Formula	Space group	System	Theory	Result	lab value
CsHSO4	P21/c	-1.6% uniaxial strain along [100]	HSE06@PBE	calculated smallest direct gap 7.578 eV	-
Ta4Ge3C	P-43m	-	PBEsol	density of states within about 0.2 eV of the Fermi level 0.548 states/eV per atom	-
Ga3AsP2O12	C2	ε_biax = +0.8% in the (001) plane	r²SCAN	calculated band gap 4.52 eV	-
Re3B	Cmcm	ε_biax = -2.25% in the (001) plane	r²SCAN	volume 12.1 Å³/atom	unstrained Re3B (Cmcm): volume = 12.21 Å³/atom (diffraction)
Hf2FePt3	R-3m	-	PBEsol	formation energy -0.74 eV/atom	-
hexagonal Fe3Sn	-	alternating spin-up and spin-down (0001) planes	LAK	magnetic moment 0.00 μB/atom	Fe3Sn (P63/mmc): net moment = 1.7 μB/atom (at 2 K, by SQUID magnetometry, on a single crystal)
HgGaSeTe	P4/mmm	-	PET-OMAD-S (machine-learned potential)	elastic constant C44 19.28 GPa; Poisson's ratio (Hill average) 0.341; longitudinal speed of sound in a polycrystal 3.425 km/s; transverse speed of sound in a polycrystal 1.683 km/s; elastic Debye temperature 195.3 K	-
NbTaW2	P4/mmm	-	PBEsol	density 16.14 g/cm³; mean distance to the nearest neighbour 2.778 Å; lattice constant a 4.538 Å; lattice constant c 3.204 Å; mean distance from the Nb site to its 8 nearest neighbours 2.778 Å	-